According to PBE+D3(BJ), a two-dimensional structure of Sn₂S₃Se [Pm] (1 layer) has a theoretical band gap of 1.07 eV.

At the PBEsol level, In substituting for Si in Cu2HgSiSe4 [I-4] (1 in 4) shows a lattice constant a of 5.638 Å, a lattice constant c of 11.44 Å, a mean distance from the doped site to its 4 nearest neighbours of 2.580 Å and a change in volume per atom of 1.857 %.

According to LDA, the (0001) surface of Cu2Al3 [P-3m1] (20.0 Å film) has a density of states within about 0.2 eV of the Fermi level of 0.303 states/eV per atom.

According to PBE, LiMgPdSn-type CoFeVSi has a volume of 11.3 Å³ per atom.

At the WC level, a chalcopyrite magnesium silicon arsenide(110) slab (12.6 Å film) shows an electron affinity of 4.20 eV.

At the MACE-MPA-0 (machine-learned potential) level, the point defect Vac_N× (site 2 of 4) in tin nitride (Sn₃N₄) [P31c] (28-atom cell, N-rich) shows a formation energy of 0.14 eV.

According to r²SCAN, the point defect Al_Ga (next to 4 Sb) in Ga₂In₂AsSb₃ [P1] (1 in 8) has a theoretical gap between filled and empty levels of 0.000 eV.

According to SCAN, BiV₃Sb [R3̄m] (remark: doubtful: it includes the strain energy of another functional's geometry) has a formation energy of -0.04 eV per atom.

At the vdW-DF-cx level, the point defect Zn_Mg in magnesium silicon nitride (MgSiN₂) [R3̄m] (1 in 7) shows a theoretical widest gap near the Fermi level of 4.074 eV and a theoretical gap between filled and empty levels of 4.074 eV. Experiment gives undoped MgSiN2 (wurtzite-type superstructure, orthorhombic, Pna21) a band gap of 5.6 eV (powder, X-ray absorption and emission spectroscopy).

At the HSE06 level, a two-dimensional structure of MoWS₄ shows a theoretical widest gap near the Fermi level of 2.281 eV and a theoretical gap between filled and empty levels of 2.281 eV.

At the SevenNet-0 (machine-learned potential) level, the point defect P_Se (3-fold site) in Ir₃Te₄Se₄ [P1̄] (1 in 12) shows a substitution energy of -0.18 eV.

At the PBE+rVV10L level, a sheet of beta-GaS [P63/mmc] (3 layers) shows an ionization energy of 5.85 eV. Experiment gives GaS (P63/mmc) an ionisation energy of 6.5 eV.

According to PET-OMat-S+D3(BJ) (machine-learned potential), a BaSbBr(010) slab [Fdd2] (10.2 Å film) has a surface energy of 0.39 J/m².

At the rev-vdW-DF2 level, the point defect Ge_Sn× in SnGeO₂ [P4/nmm] (under -0.75% of biaxial strain in the (001) plane, 32-atom cell) shows a theoretical widest gap near the Fermi level of 0.898 eV and a theoretical gap between filled and empty levels of 0.898 eV.

At the r2SCAN+rVV10 level, a PbTaSe₂(112̄0) slab [P6̄m2] (6.8 Å film) (remark: doubtful) shows a density of states within about 0.2 eV of the Fermi level of 0.264 states/eV per atom.

According to PW91, a TaHfO₄(101) slab [P4/mmm] (11.5 Å film) (remark: doubtful: it includes the strain energy of another functional's geometry) has a surface energy of 0.89 J/m².

At the LDA level, a (111) film of Mg2Si (about 15 Å thick, with Ca for the outermost Mg) shows an ionization energy of 0.91 eV.

According to PET-OMat-S (machine-learned potential), SnCuAgNi₄Sb [I4̄m2] has a bulk modulus of 136 GPa.

At the PBE level, the (11-20) surface of CdZnS2 [P3m1] (8.0 Å film) shows an ionization energy of 6.14 eV.

According to PBE, the point defect As_In× in 2H-indium arsenide (under -3% of biaxial strain in the (0001) plane, 36-atom cell) has a mean outward shift of the defect site's first shell of neighbours of -0.022 Å and a largest shift of a host atom of 0.122 Å.

At the PBE0@PBE level, the (111) face of vacancy-ordered double perovskite cesium hexachloroplumbate(IV) [Fm3̄m] (12.5 Å film) shows an ionization energy of 8.40 eV.

At the EAM (force field) level, AuCo [P4/mmm] shows a volume of 14.0 Å³ per atom.

According to PBE, the point defect Vac_Sc× (site 1 of 3) in monoclinic scandium oxide (30-atom cell) has a theoretical widest gap near the Fermi level of 3.102 eV and a theoretical gap between filled and empty levels of 0.058 eV. Measurements on undoped Sc2O3 (Ia-3) find a band gap of 6.3 eV.

According to MS2, fcc barium has a volume of 65.5 Å³ per atom. As measured, Ba (Im-3m) has a volume of 63.44 Å³/atom (300 K, diffraction).

At the r²SCAN level, Tl2SeS [Ima2] shows an electron effective mass of 0.27 electron masses.

According to GLLB-SC, the (111) surface of Cu2O [Pn-3m] (7.5 Å film) has a theoretical smallest direct gap of 1.341 eV. Measurements on bulk Cu2O (Pn-3m) find a band gap of 2.1 eV (298 K).

According to PBEsol, the point defect Vac_S× (site 3 of 5) in zinc sulfide (ZnS) [Cm] (30-atom cell, S-rich) has a formation energy of 3.65 eV.

According to PBEsol, the (100) surface of LaSbTe [P4/nmm] (8.7 Å film) (remark: doubtful: the gap is so narrow that the bands may be crossed or inverted) has a theoretical band gap of 0.14 eV.

At the PBE+D3(BJ) level, a two-dimensional structure of TaHfVSe₆ [R3] (2 layers) shows a work function of 5.09 eV.

According to PBEsol, a PbMg(100) slab [Pmma] (10.7 Å film) has a surface energy of 0.45 J/m².

At the SevenNet-l3i5 (machine-learned potential) level, the point defect Vac_P× in cristobalite-type boron phosphate (30-atom cell, from the pure elements) shows a formation energy of 15.19 eV.

At the r²SCAN level, In₃Sc₂Y₂N₇ [Imm2] shows a formation energy of -1.12 eV per atom.